[AM05] RbMg4PAs2 [P4/mmm]: computed smallest direct gap = 1.448 eV
[r2SCAN meta-GGA] X2-scandium oxyorthosilicate, (001) biaxial strain, ε∥ = +1.5%, ε⊥ = 0: computed smallest direct gap = 4.912 eV
[HSE06 hybrid DFT] zinc cyanamide (ZnCN2) [R-3m]: computed smallest direct gap = 4.749 eV
[r2SCAN meta-GGA] CsCdTlP2 [C2/m], on the lattice of CsCdInP2: computed smallest direct gap = 0.419 eV
[SCAN+rVV10] C2Cl4N3P [Cmcm], -0.5% biaxial strain in the (001) plane: computed smallest direct gap = 4.120 eV
[DFT-LDA] sodium zinc arsenate (NaZnAsO4) [I-4]: computed smallest direct gap = 3.104 eV
[HSE06 hybrid DFT] coesite (silica) [C2/c], +0.8% biaxial strain parallel to (010): computed smallest direct gap = 7.750 eV, energy relative to the unstrained structure = 0.979 meV atom⁻¹, average of the two in-plane principal stresses (tension taken as positive) = 1.980 GPa [measured: unstrained SiO2 (P42/mnm): optical gap 8.75 eV (single crystal, 290 K, optical absorption threshold)]
[DD-RSH-CAM] 36H-silicon carbide [P3m1], +4.5% [0001]/[11-20] shear strain: computed smallest direct gap = 3.977 eV [measured: unstrained SiC (cubic, F-43m): smallest direct gap 6.0 eV (300 K)]